## (10-1)-oriented Hf2CdMgN4 surface (P2/c, monoclinic)
r²SCAN results
E_surf: 1.17 J m-2

## Sn6ScBiO16 (C2/m, monoclinic)
r²SCAN results
incompressibility: 191 GPa

## Co2ReTi (Fm-3m, cubic)
r²SCAN results
volume per atom: 13.1 Å³/atom

## Ag2S3 (Fdd2, orthorhombic)
r²SCAN+rVV10 results
volume per atom: 22.3 Å³/atom

## (0001)-oriented SbSe surface (R-3m, rhombohedral)
r²SCAN+D4 results
E_surf: 0.16 J m-2

## HgLi2SiO4 (I-42m, tetragonal)
HSE results
theoretical minimum direct band gap: 3.77 eV

## AuLa5Te4 (C2/m, monoclinic)
r²SCAN+rVV10 results
magnetic moment per atom: 0.00 μB/atom

## (100)-oriented PtNi6O8 surface (Fm-3m, cubic), on: cation
r²SCAN+U results
remark: with the H2O split
E_ads(H2O) on a metal or metalloid ion: -1.30 eV
E_ads(H2O) − E_ads(NH3) on a metal or metalloid ion: 0.41 eV

## orthorhombic perovskite HfCaO3, NM calculation
r²SCAN results
enthalpy of formation: -3.65 eV/atom
expt.: HfCaO3 (Pnma): formation enthalpy = -425.1 kcal/mol, or -3.687 eV/atom (298 K)

## Lu3As5O12 (R3), (3-1-21) surface
r²SCAN results
E_surf: 0.75 J m-2

## RuMgSi (P4/nmm, tetragonal)
r²SCAN results
incompressibility: 111 GPa

## Na11LiNb4O17 (Cm, monoclinic)
HSE results
enthalpy of formation: -2.17 eV/atom

## ScH2I (P-3m1)
r²SCAN results
shear elastic modulus: 19 GPa
elastic modulus: 46 GPa

## (001)-oriented TcDyNa2O6 surface (P2_1/c, monoclinic)
r²SCAN results
E_surf: 0.90 J m-2

## antifluorite K2O, neutral K-site vacancy
r²SCAN+rVV10 results
M_tot(with vacancy) − M_tot(pristine): 0.99 μB

## Os2GaAl3 (Amm2), (010) surface
r²SCAN results
E_vac − EF: 4.59 eV

## (110)-oriented InAs surface
r²SCAN results
CH4 adsorption energy ΔE_ads in the molecular state from r2SCAN: -0.10 eV

## Sn8BePd39Sc7Si (Imm2, orthorhombic)
r²SCAN results
magnetic moment per atom: 0.00 μB/atom

## chalcopyrite-type CuPN2
DD-r²SCANH with spin-orbit coupling results
theoretical energy gap: 3.53 eV

## V2La3N6 (I4/mmm, tetragonal)
r²SCAN results
volume per atom: 13.8 Å³/atom
expt.: volume = 14.01 Å³/atom (diffraction)

## Si12B13O24N13 (P-6, hexagonal)
r²SCAN results
volume per atom: 12.6 Å³/atom

## ScSi (Cmcm, orthorhombic)
r²SCAN results
mass density: 3.35 g/cm³
energy above the convex hull of competing phases: 36 meV per atom
cohesive energy per atom: 5.18 eV/atom
DOS(EF): 0.49 per eV per atom
expt.: ScSi (CrB type, Cmcm): density = 3.36 g/cm³

## CdZn3Se4HCl (P2_1/m, monoclinic)
HSE06+D3 results
theoretical energy gap: 2.61 eV

## Pd8GeTe (P-4, tetragonal)
r²SCAN+rVV10 results
magnetic moment per atom: 0.00 μB/atom

## Sr3GeSe (Pnma, orthorhombic)
r²SCAN results
magnetic moment per atom: 0.00 μB/atom

## NaInO2 (R-3m), interstitial H
derived from HSE06, and from a hydrogen-like model (on r²SCAN's band mass), and from the study of a defect (r²SCAN, against HSE06's band edges) results
H⁺ formation energy at the hydrogen donor level: 2.05 eV

## GaNi2Ge3 (Pn-3m, cubic)
r²SCAN results
mass density: 7.45 g/cm³
energy above the convex hull of competing phases: 41 meV per atom
cohesive energy per atom: 4.16 eV/atom
DOS(EF): 0.38 per eV per atom

## Al4ZrC4 (P-3m1, trigonal), neutral C-site vacancy, C-rich growth conditions
r²SCAN results
energy of formation: 0.67 eV

## Tb15P14 (I4/m, tetragonal)
r²SCAN results
remark: 4f moments left out
magnetic moment per atom: 0.00 μB/atom

## GdAs31Te16Se32 (Cm, monoclinic)
HSE results
theoretical energy gap: 1.04 eV

## AlZn2AgTe4 (P-42m, tetragonal)
r²SCAN+rVV10 results
volume per atom: 29.2 Å³/atom

## Cu3AsS4 (Pmn2_1, orthorhombic)
r²SCAN results
enthalpy of formation: -0.29 eV/atom
expt.: formation enthalpy = -172.2 kJ/mol, or -0.2231 eV/atom (powder, 298 K, EMF)